DFT results

* La2AlVO6 (space group C2/m, monoclinic): r2SCAN, with the LDA for the positron lifetime of delocalized positrons in the perfect lattice 121 ps
* Bi4Ti12N9 (space group C2/m, monoclinic): r2SCAN meta-GGA ΔH_f -1.43 eV/atom
* WRu3 (space group P-6m2, hexagonal), (0001) slab: RPA, on RPBE's structures RPA adsorption energy of CO -1.46 eV
* CsRb3MgBr6 (space group R-3c): HSE06 hybrid DFT theoretical E_gap 5.18 eV
* TaSbO5 (space group P2_1/c, monoclinic): r2SCAN meta-GGA ΔH_f -2.27 eV/atom
* yttrium monoxide (space group P4/nmm, tetragonal): r2SCAN+rVV10 ΔH_f -3.21 eV/atom
* ordered W0.875Mo0.125 (space group Im-3m, cubic), (110) slab: r2SCAN meta-GGA (remark: on the W3Mo side of (110), next to Mo and W) r2SCAN activation energy for dissociation of adsorbed H2O 0.40 eV, r²SCAN transition state energy for dissociative chemisorption of H2O -0.22 eV
* CsH (space group Pm-3m): r2SCAN+rVV10 mean atomic volume 26.7 Å³ per atom [measured: CsH (Fm-3m): volume = 32.40 Å³/atom (diffraction)]
* HgBe2Se3 (space group C2221): r2SCAN+rVV10 ΔH_f -0.65 eV/atom
* NH4Rb4Mn2Cl9 (space group I-4m2, tetragonal): r2SCAN+rVV10 theoretical E_gap 3.69 eV
* TaMoSb (space group P4/nmm, tetragonal): r2SCAN meta-GGA ρ 10.70 g/cm3, formation energy with respect to competing phases 165 meV per atom, crystal binding energy relative to isolated atoms 5.39 eV/atom, density of states at the Fermi energy 0.73 per eV per atom
* wurtzite-derived zinc silicon nitride, (110) slab: r2SCAN+rVV10 γ_surf 2.33 J/m^2
* cubic pyrochlore terbium pyrogermanate: r2SCAN+rVV10 (remark: 4f moments left out) magnetization M 0.00 Bohr magnetons per atom
* TiTa2Sb(PO4)6 (space group R3): r2SCANh theoretical E_gap 2.47 eV
* Mn2TaN3 (space group Cmc2_1, orthorhombic): r2SCAN meta-GGA theoretical E_gap 1.50 eV
* ThAg2As2 (space group P-3m1, trigonal): r2SCAN meta-GGA mean atomic volume 22.9 Å³ per atom
* Fe32Ga4Al7Si21 (space group R3m): r2SCAN meta-GGA ΔH_f -0.22 eV/atom
* Ti3AlGeSi4 (space group I4_1/amd, tetragonal), (118) slab: r2SCAN meta-GGA γ_surf 1.74 J/m^2
* UCr4C4 (space group I4/m, tetragonal): r2SCAN meta-GGA ΔH_f -0.14 eV/atom
* Th2Co2In (space group Immm, orthorhombic): r2SCAN meta-GGA magnetization M 0.25 Bohr magnetons per atom
* ScInN2 (space group R-3m): the study of doping limits (r2SCAN, against HSE06's band edges) lowest Fermi level attainable by p-type doping, referenced to the VBM 0.38 eV, n-type doping limit below the conduction band minimum 0.96 eV, max(n-type doping limit below CBM, p-type doping limit above VBM) 0.96 eV
* CsZn4SbTe3O16 (space group P-1, triclinic): DFT (PBEsol) magnetization M 0.00 Bohr magnetons per atom
* Rb2PdPt (space group P2_1/m, monoclinic), (001) slab: r2SCAN meta-GGA E_vac − E_F 1.65 eV
* Ba8Cu4(NO4)(AsO4)7 (space group Pm, monoclinic): r2SCAN+U mean atomic volume 16.9 Å³ per atom
* IrAsS (space group Pca2_1, orthorhombic): r2SCAN meta-GGA ρ 10.13 g/cm3, formation energy with respect to competing phases -166 meV per atom, crystal binding energy relative to isolated atoms 5.00 eV/atom [measured: IrAsS (pyrite type, Pa-3): density = 10.23 g/cm³ (298 K, X-ray density)]
* GaCr2O5 (space group Cmcm), (110) surface: r2SCAN+rVV10 γ_surf 1.18 J/m^2
* WC-type VN (space group P-6m2), interstitial H: r2SCAN meta-GGA single-atom hydrogen binding energy in the host -0.95 eV, relaxation volume Ω_rel of an interstitial hydrogen atom 2.1 Å³, H-induced change in net cell magnetic moment (one atom added) 0.00 μ_B
* Sr3PBr3 (space group I4132): r2SCAN+rVV10 mean atomic volume 33.9 Å³ per atom
* CaEu2Ag2 (space group Cmmm, orthorhombic): r2SCAN meta-GGA magnetization M 0.00 Bohr magnetons per atom
* Sc2TiTa2N5 (space group R-3m, rhombohedral), (01-18) slab: r2SCAN meta-GGA γ_surf 1.86 J/m^2
* Ti2Al5Ge (space group Cmmm, orthorhombic), (010) slab: DFT (PBEsol) γ_surf 1.71 J/m^2
* SrLu2S4 (space group Pnma, orthorhombic): r2SCAN+rVV10 magnetization M 0.00 Bohr magnetons per atom